Calculated properties

Q: What does LDA give for NbW3Te8 (Pm)?
A: The calculated energy band gap is 0.0 eV.

Q: What does SCAN give for In2Sc4BN7 (Imm2)?
A: The calculated energy band gap is 0.6 eV.

Task: estimate the r2SCAN+rVV10 result for HfZrN (Cmmm) (-2.4% biaxial strain parallel to (100), zero out-of-plane strain).
Answer: calculated energy band gap 0.0 eV

Measurements on GaAlO3 (alloy, R-3c) find a band gap of 6.45 eV (film, XPS energy-loss onset).
Task: estimate the PBEsol+D3 result for GaAlO3 (R-3) ((0001) plane strained biaxially by -0.8%).
Answer: calculated energy band gap 4.1 eV

Experimentally, unstrained Al2S3 (α, P61) has a band gap of 4.1 eV (300 K).
Task: estimate the HSE06@PBE result for Al2S3 (R-3c) ((0001) plane strained biaxially by +1%).
Answer: calculated energy band gap 3.4 eV

Q: What does AM05 give for In2GaAlN4 (Cm)?
A: The calculated energy band gap is 0.6 eV.

As measured, unstrained BaZrO3 (cubic perovskite, Pm-3m) has a band gap of 5.3 eV.
Task: estimate the LDA result for cubic perovskite BaZrO3 ([001] axis strained by +2.4%, remaining dimensions unchanged).
Answer: calculated energy band gap 2.9 eV

Task: estimate the HSE06@PBE result for cubic SrF2 (Fm-3m) ((110) plane strained biaxially by +1.2%).
Answer: calculated energy band gap 9.0 eV

Task: estimate the PBEsol result for Pb3ZrTi2O9 (Pmm2).
Answer: calculated energy band gap 2.1 eV

In the lab, ZnCr2Se4 (Fd-3m) shows an optical gap of 1.3 eV (spinel, 298 K).
Task: estimate the PBEsol result for spinel ZnCr2Se4.
Answer: calculated energy band gap 0.0 eV

Q: What does PBEsol give for In2GaAsBi2 (P3m1) (pressure: 2 GPa)?
A: The calculated energy band gap is 0.0 eV.

Q: What does PBEsol give for Heusler TiCo2Sn (Fm-3m) (uniaxial [110] strain of +2%)?
A: The calculated energy band gap is 0.0 eV.